Computed values

Crystal, Space group, System, observed, Method, Result
trigonal HfSi₂C₃, P3m1, -, -, HSE, theoretical minimum direct band gap 1.834 eV; m_h* (harmonic average over directions) 0.528 m0
Rb2AsBr5, I4mm, -, -, HISS, theoretical minimum direct band gap 3.949 eV
rhombohedral CaPdF₆, R-3, -, -, evGW0@r²SCAN, theoretical minimum direct band gap 6.803 eV
hexagonal PdBaO₃, P6₃mc, +1.2% axial strain in the [11-20] direction, -, GGA-PBEsol, theoretical minimum direct band gap 1.725 eV
tetragonal LiKO, P4/nmm, -, -, GGA-PBEsol, theoretical minimum direct band gap 3.244 eV
hexagonal ZnPbSSe, P6₃mc, pressurized to 2 GPa, -, HSE, theoretical minimum direct band gap 2.205 eV
trigonal Hg₂MgSeTe₂, P3m1, fixed CdHg₂SeTe₂ cell, -, HSE, theoretical minimum direct band gap 0.282 eV
orthorhombic ordered Mg₀.₈Hg₀.₂Se₀.₄Te₀.₆, Imm2, -, -, AM05, theoretical minimum direct band gap 1.297 eV
orthorhombic ordered PbSe₀.₅Te₀.₅, Pmm2, +2.4% axial strain in the [010] direction, "unstrained PbSe0.5Te0.5 (alloy, Fm-3m): band gap = 0.3 eV (300 K, optical gap)", HISS, "theoretical minimum direct band gap 0.882 eV; ΔE vs. the undeformed cell 5.994 meV per atom; σ (uniaxial, tension positive) 2.366 GPa"
orthorhombic TiAgCuFr₂S₄, C222, -2% axial strain in the [010] direction, -, HSE, theoretical minimum direct band gap 3.176 eV
trigonal ordered Mg₀.₂₅Cd₀.₅Hg₀.₂₅Se, P3m1, fixed MgCd₂HgS₄ cell, -, HISS+SOC, theoretical minimum direct band gap 1.714 eV
rhombohedral AgLuSSe, R-3m, -, -, HISS, theoretical minimum direct band gap 2.840 eV